{"compound": "iron palladium", "space_group": "P6₃/mmc, hexagonal", "system": "sheared by +3.6% between the [11̄00] and [0001] axes", "method": "DFT-PBEsol", "total magnetic moment per atom [μB per atom]": 1.57, "measured": "unstrained Fe0.5Pd0.5 (alloy, Fm-3m): saturation moment per atom 1.604 μB"}
{"compound": "PbAl2HfO6", "space_group": "P4/mmm", "system": "on the lattice of BaAl2HfO6", "method": "DFT-PBEsol", "remark": "doubtful", "hole effective mass m_h* harmonically averaged over directions [m_0]": 2.178}
{"compound": "Ti4V3N7", "space_group": "C2/m", "system": "+1% uniaxial strain along [100]", "method": "PET-OMAD-S (machine-learned potential)", "average volume per atom [A^3/atom]": 9.0}
{"compound": "Ru2PtNiSi4", "space_group": "Pm", "method": "SevenNet-0 (machine-learned potential)", "Voigt–Reuss–Hill shear modulus [GPa]": 53.29, "Young's modulus E in the Hill approximation [GPa]": 144.0, "Hill-averaged Poisson ratio": 0.351, "longitudinal wave speed c_L in a polycrystal [km/s]": 5.203, "polycrystalline transverse sound velocity [km/s]": 2.495, "Debye characteristic temperature from elastic data [K]": 348.4}
{"compound": "ZrTiSn₂S₈", "space_group": "P2/m, monoclinic", "system": "in the unit cell of ZrTiSn₂Se₈", "method": "vdW-DF-cx", "electronic density of states near the Fermi level (within about 0.4 eV) [states/eV per atom]": 0.237}
{"compound": "BiSbTe3", "system": "sheet", "method": "DFT-PBE", "EA [eV]": 4.48}
{"compound": "MgGeO₂", "space_group": "P4mm, tetragonal", "system": "external pressure of 6 GPa", "method": "DFT (LDA)", "remark": "doubtful", "electron effective mass m* [m_0]": 0.98}
{"compound": "Cs₂Sn₂Cl₃Br₃", "space_group": "P4̄m2, tetragonal", "method": "MACE-MPA-0+D3(BJ) (machine-learned potential)", "lowest zone-centre optic mode frequency (negative when imaginary) [cm⁻¹]": -59.32}